| Formula | Space group | Case | Theory | Remark | Volume [Å^3/atom] | experiment |
|---|---|---|---|---|---|---|
| ordered In0.625Ga0.375Se | P3m1 | - | r2SCAN+D3(BJ) | - | 27.7 | - |
| Nb2Pt2GeSi | Pmc21 | - | PET-OMat-S (machine-learned potential) | - | 15.9 | - |
| FeBi2F8 | C2/m | +0.5% biaxial strain in the (001) plane | PBEsol | - | 14.5 | - |
| SO2 | Aea2 | - | PET-OMat-S+D3(BJ) (machine-learned potential) | - | 17.8 | volume 18.45 Å³/atom (143 K, diffraction) |
| CdIn2SiO6 | R-3 | - | r2SCAN | - | 11.4 | - |
| In4Al2NAs5 | P3m1 | under 4.5 GPa | PBEsol | - | 22.6 | - |
| HfPd | P4/nmm | - | PET-MAD-S 1.6 (machine-learned potential) | - | 18.3 | - |
| K6ZnCdH10 | I-42m | ε_biax = +1% in the (001) plane | r2SCAN | - | 18.2 | - |
| Ag5Au3 | P4/mmm | - | PBEsol | - | 16.7 | - |
| Fe2Pd8Ir | C2/m | - | r2SCAN | - | 14.5 | - |
| Sc3RuIr2Al3 | P-62m | -2.4% [0001] uniaxial strain | PBEsol | - | 16.2 | - |
| TaNbI6Br2 | C2 | -0.75% [010] uniaxial strain | rVV10 | - | 34.4 | - |
| Mn6Zn7 | R-3m | - | r2SCAN | not the ground state | 14.6 | - |
| CdS | R3m | +1.5% [1-100] uniaxial strain | PBEsol | - | 24.9 | unstrained CdS (F-43m): volume 24.81 Å³/atom (diffraction) |
| SrPtGa2Si | I4mm | under 10 GPa | SevenNet-l3i5 (machine-learned potential) | - | 18.1 | - |
| HgCdTe2 | R3m | - | PBEsol | - | 34.4 | - |
| ordered Sn0.5Si0.5O2 | R3m | - | OFR2 | doubtful: the cells may differ in a second way, such as a distortion that only some of them made, so their differences needn't come from the stated change | 17.4 | - |
| Ag2TeBr6 | R-3 | ordering with R-3 symmetry, 67% of pairs unlike | r2SCAN+D3(BJ) | - | 29.2 | - |
| Sr2HfPtO6 | C2/m | under 10 GPa | MACE-MPA-0 (machine-learned potential) | - | 12.6 | - |
| Be6CdHgSe8 | F-43m | - | r2SCAN | - | 20.0 | - |
| Ta5Te2 | I4/mmm | - | LDA | - | 20.1 | - |
| PtAu2Ni4 | Cmmm | - | PBEsol | - | 13.4 | - |
| Cu2CdSiTe4 | Aem2 | - | PET-MAD-S 1.6 (machine-learned potential) | - | 28.3 | - |
| CrVZrN3 | P3m1 | ε_biax = -0.75% in the (0001) plane | PET-OMat-S (machine-learned potential) | - | 9.8 | - |